Experimentally, Ni0.5Pt0.5 (alloy, Fm-3m) has a saturation moment per atom of 0.22 μB (average moment per atom). At the r2SCAN level, NiPt (R-3m) shows a net magnetic moment of 0.6 μB per atom.

According to PBE, MoVS<sub>4</sub> (P-6m2, #187) has a net magnetic moment of 0.1 μB per atom.

According to PBE, Fe<sub>3</sub>Zr<sub>2</sub>Ge (P6<sub>3</sub>/mmc, #194) (uniaxial strain ε = +1% along [0001]) has a net magnetic moment of 0.7 μB per atom.

According to PBE0, MnZn<sub>6</sub>O<sub>8</sub> (Fm-3m, #225) has a net magnetic moment of 0.2 μB per atom.